{"formula": "ThSi3N", "sg": "P-3m1", "case": "neutral vacancy on the N sublattice", "xc": "DFT (r2SCAN)", "total magnetic moment difference (cell with one vacancy minus perfect cell) [Bohr magnetons]": 0.00}
{"formula": "MgCdBe2Te4", "sg": "Pc", "case": "carriers: holes", "xc": "HSE06 with spin-orbit coupling where it matters, averaged at 300 K, over all directions", "average effective mass of holes with the HSE06 hybrid functional [m₀]": 0.56}
{"formula": "HfO2", "sg": "P-3m1", "expt.": "HfO2 (monoclinic, P21/c): smallest direct gap = 5.61 eV (powder, 300 K, diffuse reflectance); HfO2 (phase not stated): band gap = 5.8 eV (approximate value)", "xc": "hybrid DFT (HSE06)", "computed smallest direct gap [eV]": 6.56, "computed band gap with SOC [eV]": 6.12}
{"formula": "γ-Ag2WO4", "sg": "Fd-3m", "expt.": "band gap = 3.21 eV (powder, diffuse reflectance)", "xc": "hybrid DFT (HSE06)", "computed smallest direct gap [eV]": 3.30, "computed band gap with SOC [eV]": 3.21}
{"formula": "(24-1) Mo15N16 surface", "sg": "Cm", "xc": "the study of adsorption in HSE06 (starting from r²SCAN's structures)", "remark": "on one of two sides that nearly tie", "H adsorption energy (HSE06) [eV]": -0.94}
{"formula": "Mg7SnTe8", "sg": "F-43m", "case": "H interstitial", "xc": "the study of a defect (r²SCAN, against HSE06's band edges, with one trapped carrier's self-interaction removed)", "energy of formation of the defect with the Fermi energy at the gap centre, in the growth limit that favours it [eV]": 0.76}
{"formula": "Zn4Ga3Al5O16", "sg": "R32", "case": "Au interstitial", "xc": "a hydrogen-like model (on r²SCAN's band mass)", "remark": "a hydrogen-like estimate", "donor ionization energy [eV]": 0.05}
{"formula": "Sc5O3N3", "sg": "Cmcm", "xc": "DFT (r2SCAN)", "net magnetic moment μ [μ_B/atom]": 0.00}
{"formula": "beta-NaVO3", "xc": "DFT (r2SCAN)", "shear modulus μ [GPa]": 23, "E-modulus [GPa]": 57}
{"formula": "HgMnTe2", "sg": "P-4m2", "xc": "hybrid DFT (HSE06)", "computed energy band gap [eV]": 1.53}
{"formula": "Sc3TiC2", "sg": "Pmma", "case": "dilute solid solution of oxygen", "xc": "DFT (r2SCAN)", "solution energy of O on the C site [eV]": -7.08, "enthalpy of solution of O substituting for C at the solubility limit [eV]": -0.23, "O_C defect relaxation volume ΔV_rel [Å3]": -5.8}
{"formula": "(100) Cs3W2Si2N8 surface", "sg": "Pmm2", "xc": "DFT (r2SCAN)", "specific surface energy [J/m^2]": 0.95}
{"formula": "Tl2Zr4Te5", "sg": "P3m1", "case": "no spin", "xc": "r²SCAN+rVV10", "formation energy from the elements [eV atom⁻¹]": -0.84}
{"formula": "KSiF5", "sg": "R3m", "xc": "DFT (r2SCAN)", "shear modulus μ [GPa]": 4, "E-modulus [GPa]": 10}
{"formula": "GaHfSe3", "sg": "C2/m", "xc": "hybrid DFT (HSE06)", "computed energy band gap [eV]": 1.14}
{"formula": "TiMo2Al", "sg": "Fm-3m", "xc": "DFT (r2SCAN)", "formation energy from the elements [eV atom⁻¹]": 0.03}
{"formula": "(001) V2RuB2 surface", "sg": "Pmmn", "xc": "RPBE", "remark": "on (001), next to Ru", "RPBE energy barrier for dissociative chemisorption of N2(g) [eV]": 0.75, "dissociation barrier of adsorbed N2 (RPBE) [eV]": 1.54, "N2 dissociation TS energy (RPBE) [eV]": 0.75, "dissociative chemisorption energy of N2 with fragments on neighbouring sites at the RPBE level [eV]": 0.10}
{"formula": "InGaP2", "sg": "P-42c", "xc": "DFT (r2SCAN)", "donor level depth E_C − E_D (hydrogenic model) [meV]": 10.0, "donor Bohr radius [Å]": 58.6, "static dielectric constant for point-charge screening": 12.2}
{"formula": "RuSbTe", "sg": "Pnma", "case": "(011) surface", "xc": "DFT (r2SCAN)", "specific surface energy [J/m^2]": 0.55}
{"formula": "Li3HgZn2In3S9", "sg": "Cm", "xc": "hybrid DFT (HSE06)", "computed band gap with SOC [eV]": 2.63}
{"formula": "SrPbO3", "sg": "R-3", "xc": "DFT (r2SCAN)", "shear modulus μ [GPa]": 38, "E-modulus [GPa]": 101}
{"formula": "TiFe4Si3", "sg": "Im-3m", "case": "interstitial C", "xc": "DFT (r2SCAN)", "binding energy (BE) of one additional C atom [eV]": -3.65, "relaxation volume Ω_rel of an interstitial carbon atom [Å3]": 10.9, "change in total magnetization of the cell upon insertion of one C atom [Bohr magnetons]": 2}
{"formula": "BiScO3", "sg": "R3c", "case": "neutral O vacancy, O-rich", "xc": "DFT (r2SCAN)", "formation enthalpy [eV]": 4.77}
{"formula": "MgCdTe2", "sg": "P-3m1", "xc": "hybrid DFT (HSE06)", "computed energy band gap [eV]": 0.59}
{"formula": "Nb2GeC MAX phase", "sg": "P63/mmc", "case": "(10-11) surface", "xc": "r²SCAN+rVV10", "specific surface energy [J/m^2]": 2.45}
{"formula": "Y5Si3H", "sg": "P63/mcm", "xc": "DFT (r2SCAN)", "formation energy from the elements [eV atom⁻¹]": -0.80}
{"formula": "Ti22Ta2O49", "sg": "Pm", "xc": "r²SCAN+U", "cell volume per atom [Å^3/atom]": 11.4}
{"formula": "TaW6Ir", "sg": "P4/nmm", "xc": "DFT (r2SCAN)", "formation energy from the elements [eV atom⁻¹]": -0.10}
{"formula": "CsKZnPH", "sg": "Cmc2_1", "xc": "DFT (r2SCAN)", "net magnetic moment μ [μ_B/atom]": 0.00}
{"formula": "Sc2ZrC2Bi2", "sg": "R-3m", "xc": "r²SCAN+D4", "energy barrier for interlayer sliding [meV/Å²]": 0.62, "sliding energy barrier (higher value if there are two interlayer gaps) [meV/Å²]": 0.62}
{"formula": "BaZn15S16", "sg": "Pm", "xc": "r²SCANh", "formation energy from the elements [eV atom⁻¹]": -1.07}
{"formula": "Ba3SrCaO(O2)4", "sg": "P4/nmm", "xc": "DFT (r2SCAN)", "cell volume per atom [Å^3/atom]": 15.8}